Computed values

BiK₂CsF₆ (R3); DFT (r2SCAN); electron band mass: 1.51 m₀
ZnRbNaS₂ (P3m1); BEEF-vdW; electron band mass: 0.21 m₀
ordered Ta₀.₂₅Nb₀.₇₅Pd (I4/mmm); SevenNet-0 (machine-learned potential); modulus of rigidity (Hill average): 33.67 GPa; Young's modulus E in the Hill approximation: 95.58 GPa; highest Γ-point phonon frequency of the simulation cell: 186.5 cm^-1; mixing energy relative to NbPd and TaPd in the P4/mmm structure: -5.566 meV atom⁻¹; Poisson's ratio (Hill): 0.420
β-Sn, (110)-plane biaxial strain: +1%; DFT (LDA); softest optical mode frequency at q = 0 (negative if unstable): 45.84 cm^-1
ZrSe₂Cl₂ (P1̄); rVV10; modulus of rigidity (Hill average): 13.80 GPa; Young's modulus E in the Hill approximation: 35.42 GPa; Poisson's ratio (Hill): 0.283
RaSnF6 (R-3), at 3 GPa; SOGGA11-X; computed lowest direct bandgap: 10.09 eV
AlWMoTi₃ (I4/mmm); PET-OMat-S (machine-learned potential); polycrystalline transverse sound velocity: 1.958 km/s; Debye temperature from elastic constants: 261.0 K
Cd₂ZnMgTe₄ (Cm); DFT (r2SCAN); cell volume per atom: 33.1 Å³/atom
NiPt (P4/mmm), on the lattice of RuPt; DFT (LDA); average DOS within approximately ±0.2 eV of the Fermi level: 1.714 states/eV per atom; average band velocity magnitude at EF: 2.959 10⁵ m/s; spin polarization ratio near the Fermi energy: -57.07 %; largest atomic spin magnetic moment: 0.742 Bohr magnetons; vs experiment: unstrained Ni0.5Pt0.5 (alloy, Fm-3m): ordered moment = 0.28 μB (for Ni, magnetic diffuse neutron scattering)
Li₂Pt₃ (P3̄m1); DFT-PBEsol; room-temperature resistivity: 6.6 uOhm cm
CdMgSrAs₂O₈ (R3); AK13; mean high-frequency relative permittivity: 3.045; n_avg (long-wavelength limit, mean over directions): 1.745; birefringence (ne − no): -0.024
GeSi₂ (C2/m); GFN1-xTB (tight binding); cell volume per atom: 22.7 Å³/atom